Calculations on SiO2 (Fd-3m) with r2SCAN meta-GGA yield an average volume per atom of 16.9 Å³ per atom. As measured, it has a volume of 15.04 Å³/atom (diffraction). Calculations on an Au_Pb center in Cl6CsInPb (No. 149) (1 out of 6) with r2SCAN meta-GGA yield a total magnetic moment per cell of 1 Bohr magnetons and a maximum site-projected spin moment of 0.457 Bohr magnetons. With HISS, we obtain for a film, in (010) orientation, of Al2Mg2Zn3 (thickness t ≈ 10 Å (ordered-cell indices), Ag substitution at the outermost Mg sites) (remark: doubtful) a density of states within about 0.2 eV of the Fermi energy of 0.349 states/eV per atom. With r2SCAN meta-GGA, we obtain for a neutral Sn vacancy (site 1 of 2) in CaSn2Bi2 (Cmcm) (30-atom cell) a density of states within about 0.4 eV of the Fermi energy of 0.454 states/eV per atom. Calculations on an In_Ge center (site 5 of 5) in Ge5Sn (No. 4) (1 out of 20) with r2SCAN meta-GGA yield a unit cell dimension a of 6.115 angstrom, a cell length b of 6.102 angstrom, a length of lattice vector c of 7.364 angstrom, a mean dopant–neighbour distance over the 4 closest atoms of 2.721 angstrom and a change in average atomic volume of 1.843 %. Calculations on the (001) surface of LaZr8 (I4/mmm) (6.8 Å film) with PET-OMAD-S (machine-learned potential) yield a surface energy of 1.28 J m⁻². With r2SCAN+D3(BJ), we obtain for Bi4O11V2 (No. 2) a computed widest DOS gap near the Fermi level EF of 2.703 eV and a computed highest occupied to lowest unoccupied eigenvalue gap of 2.703 eV. With B3LYP, we obtain for I4Sr (No. 2) a computed widest DOS gap near the Fermi level EF of 2.648 eV and a computed highest occupied to lowest unoccupied eigenvalue gap of 2.648 eV.